Formula	Space group	observed	Theory	Bulk modulus [GPa]
ordered AlSb₀.₂₅As₀.₇₅	Pmn2₁, orthorhombic	-	r²SCAN+rVV10	71
Zn₂AsI	I-42d, tetragonal	-	DFT-r2SCAN	40
Ir9Si5	P-3m1	-	DFT-r2SCAN	272
MoAlSi	P3212	-	DFT-r2SCAN	190
anatase TiO₂	I4₁/amd, tetragonal	bulk modulus = 179 GPa (anatase, single crystal, 298 K, high-pressure single-crystal X-ray diffraction)	DFT-r2SCAN	199
Sr₂Pd₂Al	Immm, orthorhombic	-	DFT-r2SCAN	51
Ti₉N₈	P-31m, trigonal	-	DFT-r2SCAN	264
Na₃Cu₂AuO₆	C2/m, monoclinic	-	r²SCAN+U	74
Li₆Os₈Ir₇	P-3m1, trigonal	-	DFT-r2SCAN	206
Y₃Si₅	P-62m, hexagonal	-	DFT-r2SCAN	79
Be₂Ge₃O₈	P2/m, monoclinic	-	DFT-r2SCAN	203
GeB₄Se₄	I-4, tetragonal	-	r²SCAN+rVV10	97
Rb₂PrInCl₆	P2₁/c, monoclinic	-	r²SCAN+rVV10	17
ordered Sr₀.₂₅Ca₀.₇₅Te	Pm-3m, cubic	-	DFT-r2SCAN	39
Co₂AlGe₂	P-3m1, trigonal	-	r²SCAN+rVV10	172
KCu₂VTe₄	Ama2, orthorhombic	-	r²SCAN+rVV10	25